Computed values

compound & space group & system & method & remark & result & expt. \\
\hline
α-zirconium monosilicide & Pnma & - & DFT (LDA) & - & lattice parameter along the a axis 6.901 angstrom; lattice constant b 3.747 angstrom; c lattice constant 5.245 angstrom & a = 6.968, b = 3.778, c = 5.291 Å (diffraction, on the paper's own axes) \\
RbTbSe2 & R-3m & - & rVV10 & - & lattice parameter along the a axis 4.267 angstrom; c lattice constant 23.824 angstrom & a = 4.22, c = 23.631 Å (153 K, X-ray diffraction) \\
CsCl-type TlBr & Pm-3m & - & SCAN & - & B_0 26 GPa & bulk modulus = 21.6 GPa \\
disodium sulfite & P-3 & - & r2SCANh & - & computed energy band gap 6.26 eV & - \\
Bi7O5F11 & C2 & on the r2SCAN structure & evGW0 & - & computed lowest direct bandgap 6.28 eV & band gap = 4.05 eV (UV-vis diffuse reflectance) \\
RbBa2P5O15 & Pc & - & hybrid DFT (HSE06) & - & lattice parameter along the a axis 8.759 angstrom; c lattice constant 14.038 angstrom; angle between the a and c axes 128.57 ° & - \\
montebrasite (LiAl(PO4)(OH)) & - & - & r2SCAN0 & - & computed energy band gap 9.29 eV & - \\
wurtzite aluminium nitride & - & - & vdW-DF2 & - & B_0 181 GPa & bulk modulus = 210 GPa (wurtzite, 300 K, adiabatic, derived from single-crystal stiffnesses) \\
diamond cubic elemental silicon & - & - & r2SCAN+D3 & - & B_0 98 GPa & bulk modulus = 98 GPa (diamond) \\
TiFe & Pm-3m & - & DFT (r2SCAN) & - & Ti spin magnetic moment m_s 0.00 Bohr magnetons; Fe spin magnetic moment m_s 0.00 Bohr magnetons & - \\
LaIn3 & Pm-3m & - & r2SCAN+D3 & - & lattice parameter along the a axis 4.735 angstrom & a = 4.739 Å \\
AgNbO3 & Pbcm & - & vdW-DF2 & - & computed lowest direct bandgap 2.04 eV & band gap = 2.8 eV (polycrystal, UV-vis absorption) \\
Ba2Cu3O4Cl2 & I4/mmm & - & DFT (r2SCAN) & - & cohesion energy 4.46 eV atom⁻¹ & - \\
full-Heusler Fe2VSn & - & - & optB88-vdW & - & lattice parameter along the a axis 6.002 angstrom & a = 5.959 Å (diffraction) \\
alpha-dibismuth trimolybdenum dodecaoxide & - & - & HSE06+D3 & D3 may have made this false & lattice parameter along the a axis 7.646 angstrom; lattice constant b 11.427 angstrom; c lattice constant 11.835 angstrom; angle between the a and c axes 114.80 ° & - \\
Cd4As2I3 & Pa-3 & - & B3LYP & - & computed energy band gap 2.05 eV & - \\
caesium manganese bromide & P63/mmc & - & MS2 & - & computed energy band gap 2.98 eV & - \\
trirhenium nonachloride & R-3m & - & BEEF-vdW & - & lattice parameter along the a axis 10.452 angstrom; c lattice constant 21.241 angstrom & a = 10.27, c = 20.37 Å \\
cotunnite-type plumbous bromide & - & - & vdW-DF2 & - & lattice parameter along the a axis 8.369 angstrom; lattice constant b 4.905 angstrom; c lattice constant 10.125 angstrom & a = 8.059, b = 4.732, c = 9.54 Å (diffraction, on the paper's own axes) \\
BaGd2ZnO5 & Pnma & - & PBE+D3 & - & static ε_r 23.8 & static permittivity = 17.2 (ceramic, at 9.8 GHz) \\
α-sodium iridate & - & - & r2SCAN, harmonic & without LO-TO splitting & highest-frequency Γ mode without LO–TO splitting 570 cm⁻¹ & - \\
bismuth tellurium iodide & P3m1 & r2SCAN+rVV10 optimized structure & HSE06 with spin-orbit coupling & - & computed energy band gap 0.44 eV & band gap = 0.38 eV \\
Tl4CdI6 & P4/mnc & - & vdW-DF-cx & - & computed energy band gap 1.89 eV & band gap = 2.8 eV (direct) \\
columbite manganese(II) niobate & - & - & DFT (LDA) & - & E_f -2.67 eV atom⁻¹ & - \\